{"compound": "Mg2GeO4", "space_group": "Imma", "method": "DFT-PBEsol", "polycrystalline shear modulus in the Voigt-Reuss-Hill approximation [GPa]": 75.95, "VRH Young's modulus [GPa]": 195.7, "νH": 0.288, "longitudinal sound velocity vl (polycrystalline) [km s⁻¹]": 7.777, "polycrystalline shear wave velocity [km s⁻¹]": 4.243, "experimental value": "Mg2GeO4 (Pnma): transverse speed of sound = 4.22 km/s (polycrystal, 98.3% dense, 293 K, ultrasonic); Mg2GeO4 (olivine structure, Pnma): longitudinal speed of sound = 7.4 km/s (polycrystal, bulk density 4.028 g/cm3); Mg2GeO4 (spinel, Fd-3m): shear modulus = 110 GPa (single crystal, 298 K)"}
{"compound": "W2Al2S7O", "space_group": "Imm2", "method": "DFT-HSE06", "formation enthalpy [eV per atom]": -0.78}
{"compound": "ordered In0.2Ga0.4Al0.4As", "space_group": "I-4m2", "system": "-3% axial strain in the [110] direction", "method": "GFN1-xTB (tight binding)", "mean atomic volume [Å3/atom]": 23.2}
{"compound": "ordered Cd0.25Zn0.75WO4", "space_group": "P2", "system": "ε_biax = +2% in the (100) plane, all other strains zero", "method": "DFT-PBEsol", "lowest q = 0 optical phonon frequency ν_opt (minus sign if imaginary) [cm^-1]": 59.44, "mean high-frequency relative permittivity": 5.219, "static refractive index n(0) averaged over directions": 2.284}
{"compound": "Mo2SnPb3", "space_group": "Fmm2", "method": "DFT-r2SCAN", "average distance from Pb to its 15 nearest neighbors [Å]": 3.367}
{"compound": "La2Co2O3S2", "space_group": "I4/mmm", "method": "r2SCAN+rVV10", "remark": "not the ground state", "formation enthalpy [eV per atom]": -2.30}
{"compound": "Ni3SnN", "space_group": "Pm-3m", "system": "biaxial ε∥ = -3%, (111) plane", "method": "DFT-r2SCAN", "mean atomic volume [Å3/atom]": 11.4}
{"compound": "Ba3SrTaNbO9", "space_group": "P3m1", "method": "DFT-PBEsol", "remark": "doubtful: the cell and its end members may not have kept one structure", "mixing energy relative to Ba3SrTa2O9 and Ba3SrNb2O9 in the P-3m1 structure [meV atom⁻¹]": -0.138}
{"compound": "MgSbO2F", "space_group": "P2_1/m", "system": "+1% axial strain in the [001] direction", "method": "rVV10", "remark": "without LO-TO splitting", "highest-frequency Γ mode without LO–TO splitting [cm^-1]": 635}
{"compound": "Mg2Cd3S4Se", "space_group": "R3m", "method": "PET-OMAD-S (machine-learned potential)", "remark": "without LO-TO splitting", "highest-frequency Γ mode without LO–TO splitting [cm^-1]": 367}
{"compound": "SnV3CGe3", "space_group": "P3m1", "system": "with the lattice vectors of SnSi3CGe3", "method": "DFT-r2SCAN", "theoretical bandgap energy [eV]": 0.00}
{"compound": "ScHfAl", "space_group": "P4/nmm", "method": "DFT-PBEsol", "mean density of states in a window of roughly ±0.2 eV centred on EF [states/eV per atom]": 0.891, "polycrystalline shear modulus in the Voigt-Reuss-Hill approximation [GPa]": 22.96, "VRH Young's modulus [GPa]": 62.72, "elastic stiffness constant C11 [GPa]": 100.4, "elastic stiffness constant C12 [GPa]": 77.13, "elastic stiffness constant C13 [GPa]": 46.92}
{"compound": "SrCaAuBi", "space_group": "F-43m", "method": "MACE-MPA-0 (machine-learned potential)", "bulk modulus [GPa]": 35}
{"compound": "hexagonal CdS", "system": "+2.25% shear deformation between [0001] and [1-100]", "method": "vdW-DF-cx", "theoretical Eg^dir [eV]": 1.235, "experimental value": "unstrained CdS (P63mc): band gap = 2.58 eV (at 1.3 K)"}
{"compound": "Cu2SnCl6", "space_group": "R3", "method": "HSE06+D3(BJ)", "formation enthalpy [eV per atom]": -0.89}
{"compound": "In5AlN6", "space_group": "Pmm2", "method": "PET-OMAD-S (machine-learned potential)", "mean atomic volume [Å3/atom]": 14.6}